Sr2Rh2Si in C2/c | r2SCAN meta-GGA | average volume per atom 22.6 Å³/atom
LaMnSbO in P4/nmm | r²SCAN+rVV10 | average volume per atom 21.3 Å³/atom
gadolinium tritelluride in Cmcm | optB88-vdW | average volume per atom 31.1 Å³/atom
Y3In2Ga3O12 garnet | HSE06 hybrid DFT | average volume per atom 12.4 Å³/atom
Pt2Cu in P-3m1 | r2SCAN meta-GGA | average volume per atom 14.2 Å³/atom
YMg2Pt in Cmcm | r²SCAN+rVV10 | average volume per atom 21.5 Å³/atom
Mg2FeAlTi2(PO4)6 in R3 | r²SCAN+U | average volume per atom 11.8 Å³/atom
Mg3Pd4Sb in R-3m | r2SCAN meta-GGA | average volume per atom 16.4 Å³/atom
TiBe in Pm-3m | r2SCAN meta-GGA | average volume per atom 12.6 Å³/atom
samarium metaphosphate in C222_1 | r2SCAN meta-GGA | average volume per atom 13.2 Å³/atom
AgZn2GaS4 in I-42m | r2SCAN meta-GGA | average volume per atom 20.5 Å³/atom
Ag8Cd16Ga7AlS32 in Cm | r²SCANh | average volume per atom 23.4 Å³/atom
c-zirconium dioxide | HSE06 hybrid DFT | average volume per atom 10.9 Å³/atom; vs experiment: volume 11.34 Å³/atom (diffraction)
MoSb2O6 in P-1 | r2SCAN meta-GGA | average volume per atom 14.3 Å³/atom; vs experiment: volume 14.05 Å³/atom (diffraction)
Li2GeF6 in P42/mnm | r²SCAN+rVV10 | average volume per atom 9.9 Å³/atom; vs experiment: Li2GeF6 (P321): volume 10.48 Å³/atom (diffraction)
ThNi2Sn2 in P4/nmm | r2SCAN meta-GGA | average volume per atom 19.7 Å³/atom
La3B2N4 in Immm | r²SCAN+rVV10 | average volume per atom 14.1 Å³/atom
niobium tin carbide MAX phase | r2SCAN meta-GGA | average volume per atom 15.9 Å³/atom
dicalcium silicate in Fd-3m | HSE06 hybrid DFT | average volume per atom 12.1 Å³/atom; vs experiment: Ca2SiO4 (P21/c): volume 12.32 Å³/atom (diffraction)
Sc6Ni2In in Immm | r2SCAN meta-GGA | average volume per atom 20.5 Å³/atom
Ag16Cd7TcSi8O32 in P1 | r2SCAN meta-GGA | average volume per atom 13.4 Å³/atom
orthorhombic calcium bromide | r²SCAN+rVV10 | average volume per atom 32.1 Å³/atom; vs experiment: volume 32.74 Å³/atom (diffraction)
VPd2 in Immm | r2SCAN meta-GGA | average volume per atom 14.4 Å³/atom; vs experiment: volume 14.18 Å³/atom (diffraction)
La7ScNb24O72 in Cm | r2SCAN meta-GGA | average volume per atom 14.0 Å³/atom